Computed values

* monoclinic Rh₂Co₈Ni (C2/m): r²SCAN+rVV10 density of states within about 0.4 eV of the Fermi level 0.878 states/eV per atom, spin polarisation near the Fermi level -66.72 %, largest spin moment on one atom 2.059 μB
* rhombohedral AlB₄N₂P₃ (R3m): GFN1-xTB (tight binding) density of states within about 0.2 eV of the Fermi level 0.089 states/eV per atom
* Ba2SnBi2 (Cmc21): PET-OMat-S (machine-learned potential) volume 41.8 Å³/atom
* monoclinic Pb₂Sn₂HgS₅ (Cm), ordering with Cm symmetry, 38% of pairs unlike: HSE06 computed band gap 1.05 eV
* C6H4ClBi3 (P-1): r²SCAN+D3(BJ) formation energy 0.54 eV/atom
* MgZn2Cl6 (C2/m), -2.25% biaxial strain in the (001) plane, other dimensions held: rVV10 (remark: doubtful) hole mass (harmonic mean over directions) 1.386 m_e
* Si2C3 (C2/m), +1% uniaxial strain along [100]: GFN1-xTB (tight binding) (remark: doubtful) hole mass (harmonic mean over directions) 0.820 m_e
* murchisite (Cr5S6) (P-31c): r2SCAN (remark: not the ground state) volume 17.1 Å³/atom [measured: volume = 16.21 Å³/atom (diffraction)]
* hexagonal ordered BBr₁.₅I₁.₅ (P6̄), under an applied pressure of 3 GPa: DD-RSH-CAM computed smallest direct gap 4.047 eV
* hexagonal HfO (P6̄2m), -2% uniaxial deformation along [112̄0]: PBEsol volume 12.1 Å³/atom
* monoclinic ordered Y₃Sc₀.₅Ga₀.₅N₄ (P2/m): PBEsol volume 13.3 Å³/atom
* Fe3Pt4Ga (Pmmm): PBEsol volume 13.7 Å³/atom